K3IrO5 (space group C2/m, No. 12) by r2SCAN => volume 17 Å3/atom
BaLu2Se4 (space group Pnma, No. 62) by r2SCAN => volume 28 Å3/atom; vs experimental value: volume = 27.54 Å³/atom (293 K, diffraction)